Simulation summary

wolframite-type magnesium wolframate (space group P2/c, #13) | hybrid DFT (HSE06) | calculated minimum direct band gap 4.94 eV | bandgap calculated with spin–orbit coupling (SOC) 4.87 eV | calculated direct band gap with SOC 4.93 eV [experiment: band gap = 4.06 eV (wolframite, monoclinic), optical gap = 4.17 eV (at an unstated temperature, by ultraviolet–visible spectroscopy, on a sample made by solid-state reaction)]
Zr-Mo-Fe compound ZrMo3Fe8 (space group P3m1, #156) | DFT (r2SCAN) | magnetization 1.48 T | P(E_F) 16 %
Y2Ir2Zn15 (space group R-3m) | DFT (r2SCAN) | partial DOS of Y 4d states at E_F per eV and Y atom 0.69 | partial DOS of Ir 5d states at E_F per eV and Ir atom 0.48 | partial DOS of Zn 3d states at E_F per eV and Zn atom 0.008
CsLaCuCl6 (cesium lanthanum copper chloride) (space group C2, #5) | r²SCAN+rVV10 | E_form -1.99 eV atom⁻¹
Ba2MgSbAs (space group Cmc21) | r²SCAN+rVV10 | modulus of the antimony nuclear quadrupole coupling e²Qq/h 114 MHz | frequency of the uppermost Sb NQR line 34.2 MHz | zz component of the As electric-field-gradient tensor in its principal axis system 8.72 ×10²¹ V/m² | arsenic electric field gradient (EFG) asymmetry parameter 0.60 | modulus of the arsenic nuclear quadrupole coupling e²Qq/h 65.6 MHz | frequency of the uppermost As NQR line 34.7 MHz
RbFeRu2O8 (rubidium iron ruthenium oxide) (space group C2/m, #12) | r²SCAN+U | hole effective mass along the b axis 1.0 m_0 | hole mass along the a-axis 1.5 m_0
Y-Ti-Pt compound YTi2Pt2 (space group I4/mmm, #139) | DFT (r2SCAN) | E_form -0.97 eV atom⁻¹
K2MnIn2O6 (potassium manganese indium oxide) (space group C2/m, #12) | r²SCAN+U | magnetic moment 0.00 μB/atom